Computed values

We ran DFT (r2SCAN) on As replacing Se (9-fold site) in BaTiSe3 (#156) (As doping level: 11.1%) and found that its lattice constant a is 4.572 Å, its lattice constant c is 7.522 Å, its mean distance from the doped site to its 9 nearest neighbours is 3.054 Å and its change in volume per atom is -0.079 %.
We ran DFT (r2SCAN) on Zn substituting for Cd (site 4 of 4) in MgCd2S3 (Cm) (1 in 12) and found that its lattice constant a is 15.07 Å, its lattice constant b is 4.097 Å, its lattice constant c is 9.716 Å, its mean distance from the doped site to its 4 nearest neighbours is 2.369 Å and its change in volume per atom is -1.383 %.
We ran hybrid DFT (HSE06) on CsCNSe (#62) and found that its lattice constant a is 8.330 Å, its lattice constant b is 6.598 Å, its lattice constant c is 8.608 Å, its density is 3.340 g/cm³, its mean distance to the nearest neighbour is 1.845 Å and its shortest distance between two atoms is 1.174 Å. In experiments on CsCNSe (Pnma), a = 8.119, b = 6.339, c = 8.481 Å (single crystal, single-crystal X-ray diffraction, on the paper's own axes).
We ran DFT (r2SCAN) on Ir replacing Pt in Pt2Al (#225) (1 in every 16 substituted) and found that its lattice constant a is 5.771 Å, its mean distance from the doped site to its 4 nearest neighbours is 2.476 Å and its change in volume per atom is -0.268 %.
We ran DFT (r2SCAN) on Br substituting for Se (site 1 of 2) in La8As3PSe4 (R-3m) (1 in 8) and found that its lattice constant a is 8.669 Å, its lattice constant c is 21.40 Å, its mean distance from the doped site to its 6 nearest neighbours is 3.243 Å and its change in volume per atom is 0.291 %.
When As replacing S (next to 3 W) in W3VS6Se2 (#44) (1 in every 12 substituted) is calculated with r2SCAN+D3(BJ), the lattice constant a is 3.217 Å, the lattice constant b is 24.70 Å, the lattice constant c is 5.562 Å, the mean distance from the doped site to its 3 nearest neighbours is 2.531 Å and the change in volume per atom is 0.310 %.
We ran DFT (r2SCAN) on Mn replacing Cd (site 4 of 7) in Cd7SSe2Te4 (#8) (1 in every 14 substituted) and found that its lattice constant a is 32.04 Å, its lattice constant b is 4.471 Å, its lattice constant c is 6.273 Å, its mean distance from the doped site to its 4 nearest neighbours is 2.586 Å and its change in volume per atom is -0.955 %.
When SnGe4Te5 (#8) is calculated with DFT (PBEsol), the lattice constant a is 7.419 Å, the lattice constant b is 4.206 Å, the lattice constant c is 17.43 Å, the density is 6.449 g/cm³, the mean distance to the nearest neighbour is 2.859 Å and the β of the conventional cell is 97.42 °.
We ran DFT (r2SCAN) on La replacing Ba in BaCaZnSe3 (#63) (1 in every 6 substituted) and found that its lattice constant a is 4.260 Å, its lattice constant b is 13.90 Å, its lattice constant c is 10.99 Å, its mean distance from the doped site to its 6 nearest neighbours is 3.178 Å and its change in volume per atom is -1.739 %.
When Ga replacing Ge (site 2 of 3) in Ca2Cu3AlGe4 (#115) (Ga doping level: 12.5%) is calculated with DFT (r2SCAN), the lattice constant a is 4.037 Å, the lattice constant c is 10.82 Å, the mean distance from the doped site to its 4 nearest neighbours is 2.503 Å and the change in volume per atom is -0.225 %.
We ran DFT (r2SCAN) on Pt2B (Fddd) and found that its lattice constant a is 6.668 Å, its lattice constant b is 8.785 Å, its lattice constant c is 10.76 Å, its density is 16.90 g/cm³, its mean distance to the nearest neighbour is 2.165 Å and its shortest distance between two atoms is 2.165 Å.
When Mg replacing Co in Ba2CoZnN (#123) (1 in every 6 substituted) is calculated with DFT (r2SCAN), the lattice constant a is 5.802 Å, the lattice constant c is 3.628 Å, the mean distance from the doped site to its 2 nearest neighbours is 2.090 Å and the change in volume per atom is 3.221 %.
We ran DFT (r2SCAN) on Sc substituting for Au in beta-Ti3Au (Pm-3n) (1 in 8) and found that its lattice constant a is 5.116 Å, its mean distance from the doped site to its 12 nearest neighbours is 2.932 Å and its change in volume per atom is 1.700 %.
When CdZn3S4 (R3m) is calculated with hybrid DFT (HSE06), the lattice constant a is 3.907 Å, the lattice constant c is 38.65 Å, the density is 4.259 g/cm³, the mean distance to the nearest neighbour is 2.369 Å and the shortest distance between two atoms is 2.341 Å.
When W replacing Nb (next to 8 Mo and 6 Nb) in Nb4Mo5 (#164) (1 in every 16 substituted) is calculated with DFT (r2SCAN), the lattice constant a is 4.524 Å, the lattice constant c is 8.387 Å, the mean distance from the doped site to its 14 nearest neighbours is 2.952 Å and the change in volume per atom is -0.362 %.
When Ac replacing Ba in rhombohedral Ba2BiTaO6 (1 in every 8 substituted) is calculated with DFT (PBEsol), the lattice constant a is 6.130 Å, the lattice constant c is 14.34 Å, the mean distance from the doped site to its 3 nearest neighbours is 2.523 Å and the change in volume per atom is 0.163 %.
We ran hybrid DFT (HSE06) on Rb replacing Cs in Cs2HgF4 (#139) (Rb doping level: 10%) and found that its lattice constant a is 4.685 Å, its lattice constant c is 14.50 Å, its mean distance from the doped site to its 9 nearest neighbours is 3.141 Å and its change in volume per atom is -0.616 %.
We ran hybrid DFT (HSE06) on Se substituting for Cl (4-fold site) in KMgCl3 (P4/mbm) (1 in 24) and found that its lattice constant a is 6.968 Å, its lattice constant c is 5.097 Å, its mean distance from the doped site to its 2 nearest neighbours is 2.621 Å and its change in volume per atom is 1.159 %.
We ran DFT (r2SCAN) on PdCu6 (R-3m) and found that its lattice constant a is 4.076 Å and its lattice constant c is 17.57 Å.
We ran DFT (r2SCAN) on Cs2CuAuCl2Br4 (I4/mmm) and found that its lattice constant a is 7.582 Å and its lattice constant c is 11.00 Å.
When Ag replacing Ca in CaAl2O4 (#11) (1 in every 4 substituted) is calculated with hybrid DFT (HSE06), the lattice constant a is 5.559 Å, the lattice constant b is 3.761 Å, the lattice constant c is 7.077 Å and the change in volume per atom is 0.516 %.
When a substitutional Ru dopant in Nb (1 in every 32 substituted) is calculated with DFT (r2SCAN), the lattice constant a is 3.294 Å, the mean distance from the doped site to its 8 nearest neighbours is 2.794 Å and the change in volume per atom is -0.900 %.
When Ta replacing Mo in Al2MoO6 (#136) (1 in every 4 substituted) is calculated with DFT (r2SCAN), the lattice constant a is 4.492 Å, the lattice constant c is 8.622 Å, the mean distance from the doped site to its 6 nearest neighbours is 1.977 Å and the change in volume per atom is 0.852 %.
When Sb replacing Bi in Pt2BiTe3 (#164) (1 in every 6 substituted) is calculated with DFT (r2SCAN), the lattice constant a is 8.166 Å, the lattice constant c is 5.379 Å, the mean distance from the doped site to its 3 nearest neighbours is 2.741 Å and the change in volume per atom is -0.600 %.